Within DFT (r2SCAN), titanium aluminum nitride (Ti5Al3N8) [C2/m, no. 12] is found to have a mean atomic volume of 9.1 Å³/atom.
GaAlP2 [R3m] (-3.6% biaxial strain in the (0001) plane) was studied in GFN1-xTB (tight binding), where its energy relative to the unstrained structure equals 29.50 meV/atom and its average in-plane normal stress (+ tensile, − compressive) equals -6.394 GPa.
When unstrained Cr2ZnS4 (Fd-3m) is measured, the saturation moment per atom is 0.8571 μB (single crystal, in a saturating field, 1.5 K, pulsed-field magnetisation). spinel Cr2ZnS4 (-1.5% strain along [001], no Poisson relaxation) was studied in PBE0, where its net magnetic moment μ equals 0.86 Bohr magnetons per atom.
Within SevenNet-l3i5 (machine-learned potential), barium zirconium telluride (Ba3Zr2Te7) [I4/mmm, no. 139] is found to have an enthalpy of formation of -1.25 eV atom⁻¹.
α-NaFeO2-type BiKS2 was studied in DFT (LDA), where its frequency of the lowest Γ-point optical mode (negative values denote imaginary frequencies) equals 77.22 cm^-1.
Within DFT (PBEsol), yttrium rhodium carbide (YRh3C) [Pm-3m, no. 221] is found to have a frequency of the lowest Γ-point optical mode (negative values denote imaginary frequencies) of 114.1 cm^-1.
In4P2AsSb [R3m, no. 160] was studied in DFT (r2SCAN) (remark: without LO-TO splitting), where its highest optical phonon frequency at Γ equals 319 cm^-1.
Within PET-OMat-S (machine-learned potential), a sheet of MoSeTe (+1.5% uniaxial strain in its plane, at right angles to a shortest lattice vector) is found to have an energy relative to the unstrained structure of 1.994 meV/atom and a uniaxial stress (tension positive) of 1.218 N/m.
Within GFN1-xTB (tight binding), cubic GaN (under uniaxial strain of +1.5% in the [111] direction) is found to have a frequency of the lowest Γ-point optical mode (negative values denote imaginary frequencies) of 397.1 cm^-1.
BaAl2Si2 [Pnma] was studied in DFT (r2SCAN), where its density of states within about 0.4 eV of the Fermi energy equals 0.092 states/eV per atom.
LiSbS2 [R-3m] (on the lattice of LiSbSe2) was studied in PBE+D3, where its frequency of the lowest Γ-point optical mode (negative values denote imaginary frequencies) equals -118.0 cm^-1.
Within PBE+D3(BJ), HfSSe [P3m1, no. 156] (-1% isotropic strain within the (0001) plane) (remark: without LO-TO splitting) is found to have a highest optical phonon frequency at Γ of 310 cm^-1.
Within PBE0@PBE, an atomically thin sheet of CdTeMoO6 (+3% in-plane uniaxial strain perpendicular to the shortest lattice vector, other dimensions fixed) is found to have a valence band maximum below the vacuum level of 9.34 eV.
Within GW (G0W0@PBE), TiSiC2 [P63mc, no. 186] (under uniaxial strain of +1.5% in the [0001] direction) is found to have a computed band gap of 1.63 eV.
cesium gold indium bromide (Cs2AuInBr6) [Fm-3m, no. 225] was studied in DFT (PBE), where its mean atomic volume equals 34.9 Å³/atom.
Hf2N2O [I4/mmm] (at 4.5 GPa) was studied in DFT (PBEsol), where its computed band gap equals 1.89 eV.
Within PET-OMAD-S (machine-learned potential), ordered Ta0.5Nb0.5W [F-43m, no. 216] (at p = 3 GPa) is found to have a mean atomic volume of 16.3 Å³/atom.
Experiment gives Sb2S3 (Pnma) a volume of 24.38 Å³/atom (293 K, diffraction). Sb2S3 [R-3m, no. 166] was studied in PBE+D3(BJ), where its mean atomic volume equals 23.6 Å³/atom.
Within DFT (PBEsol), NbO2 [I41/a] (-1.5% biaxial strain in the (001) plane) is found to have a mean atomic volume of 11.3 Å³/atom.
Ru2CoNi intermetallic [P3m1, no. 156] was studied in DFT (r2SCAN), where its net magnetic moment μ equals 0.64 Bohr magnetons per atom.
Within WC, AuPb4 intermetallic [Ccce, no. 68] is found to have a density of states within about 0.2 eV of the Fermi energy of 0.516 states/eV per atom.
Be2RuPt [P4/mmm] (at 6 GPa) was studied in DFT (PBEsol) (remark: without LO-TO splitting), where its highest optical phonon frequency at Γ equals 523 cm^-1.
51R-SiC [R3m, no. 160] (+0.5% isotropic strain within the (0001) plane) was studied in DFT (r2SCAN), where its ε⊥ (normal to the (0001) plane) equals -0.083 %.
NbHfCSi [R3m, no. 160] was studied in PET-OMat-S (machine-learned potential) (remark: without LO-TO splitting), where its highest optical phonon frequency at Γ equals 608 cm^-1.